We ran r2SCAN on InAlPAs (space group Pm) (-1.5% uniaxial strain along [010]) and found that its orientationally averaged effective hole mass (harmonic average) is 0.238 m0, its E(ε) − E(0) is 1.801 meV atom⁻¹ and its uniaxial stress σ (positive in tension) is -1.598 GPa.

When SnGeSi2O8 (space group Pm) is calculated with PBE (remark: doubtful: it includes the strain energy of another functional's geometry), the ΔEf is -1.88 eV per atom.

Experiment gives TaO2 (I41/a) a volume of 11.31 Å³/atom (diffraction). When tantalum dioxide (space group Pa-3, no. 205) is calculated with PBEsol, the volume per atom is 10.6 Å³ per atom.

When P-gold(I) bromide (-1.2% biaxial strain parallel to (001)) is calculated with HSE06, the calculated direct band gap is 2.149 eV.

We ran PBE+D3(BJ) on AgLi5AlSn (space group R3m) and found that its ΔEf is -0.27 eV per atom.

We ran TPSS on BeCd2 intermetallic (space group Amm2, no. 38) (remark: doubtful: it includes the strain energy of another functional's geometry) and found that its ΔEf is 0.31 eV per atom.

When a 2D sheet of titanium trifluoride (under an in-plane biaxial strain of +1%) is calculated with r2SCAN, the average nearest-neighbor distance is 1.994 Å, the z_max − z_min of the atomic positions is 2.019 Å, the minimum first-shell distance around F is 1.994 Å and the d_max from F to its first coordination shell is 1.994 Å.

When InGaAsSb (space group Pm) is calculated with PET-OMat-S (machine-learned potential), the ΔEf is -0.17 eV per atom.

We ran PBEsol on CrTiHfN3 (space group Imm2) (+1% biaxial strain in the (001) plane) and found that its lattice parameter a is 3.069 Å, its unit cell dimension b is 4.360 Å, its unit-cell edge length c is 8.937 Å, its ρ is 8.897 g/cc, its average nearest-neighbor distance is 2.098 Å and its minimum first-shell distance around Hf is 2.161 Å.

We ran SCAN on SnPbSi6 (space group R3m) (remark: doubtful: it includes the strain energy of another functional's geometry) and found that its ΔEf is 0.24 eV per atom.

When RhCo intermetallic (space group R-3m, no. 166) (uniaxial strain ∥ [0001]: +1.6%) is calculated with PBEsol, the calculated band gap Eg is 0.00 eV.

When silver sodium chloride (AgNa4Cl5) (space group Immm, no. 71) (-3% biaxial strain parallel to (001)) is calculated with PBEsol, the E(ε) − E(0) is 7.161 meV atom⁻¹ and the mean in-plane stress σ∥ (positive = tensile) is -1.673 GPa.

We ran PBE on manganese cobalt gallium germanide (Mn3Co6Ga2Ge) (space group P-3m1, no. 164) (remark: doubtful) and found that its density of states within about 0.4 eV of the Fermi energy is 0.533 states/eV per atom and its spin polarization near EF is 62.41 %.

When unstrained SrCl2 (Fm-3m) is measured, the static permittivity is 9.19 (298 K). When fluorite-type SrCl2 (space group Fm-3m) (+1% biaxial strain in the (001) plane) is calculated with r2SCAN+D3(BJ)-ATM, the static dielectric constant ε0 is 7.4.

When In8TeSSe6 (space group Cm, no. 8) is calculated with r2SCAN, the orientationally averaged effective hole mass (harmonic average) is 0.235 m0.

We ran r2SCAN+rVV10 on niobium vanadium silicide (NbV2Si6) (space group C222, no. 21) and found that its density of states within about 0.2 eV of the Fermi energy is 0.482 states/eV per atom.